First-principles data

Within r²SCAN+rVV10, Ac1 I1 Sn1 (C2/m) is found to have a calculated bandgap energy of 0.00 eV.
Within r²SCAN+U, at the ground state's structure, alpha-tristrontium phosphate is found to have a predicted position of the Eu(II) 5d state below the host CB edge of 1.15 eV.
In2 O7 Pd2 (Fd-3m) was studied in r²SCAN+rVV10, where its calculated density equals 7.56 g/cm3, its formation energy with respect to competing phases equals -101 meV atom⁻¹ and its cohesive energy per atom equals 4.35 eV per atom.
A substitutional P impurity at the S site in Cu2 S5 Si2 (C2) was studied in the study of a defect (r²SCAN+rVV10, against HSE06's band edges), where its defect formation energy at mid-gap under the most favorable growth conditions equals -0.06 eV.
disodium sulfite (P-3) was studied in r2SCAN, where its volume per atom equals 13.0 Å³ per atom. Experimentally, Na2SO3 (P-3) has a volume of 13.10 Å³/atom (diffraction).
Within r²SCAN+rVV10, ThClF3 (Pnma) is found to have a ΔEf of -4.02 eV per atom.
Within r2SCAN, Ca1 Ge1 Pt1 (Pnma) is found to have a calculated density of 8.69 g/cm3, a formation energy with respect to competing phases of -19 meV atom⁻¹, a cohesive energy per atom of 4.86 eV per atom and a density of states at the Fermi energy of 0.41 per eV per atom.
Within effective-mass theory with HSE06 parameters and dopant level, in ionisation statistics, GaAs at strain ε = +0.5% (Ge content 2.2×10¹³ cm⁻³) is found to have a temperature at which carriers freeze out of 37.6 K.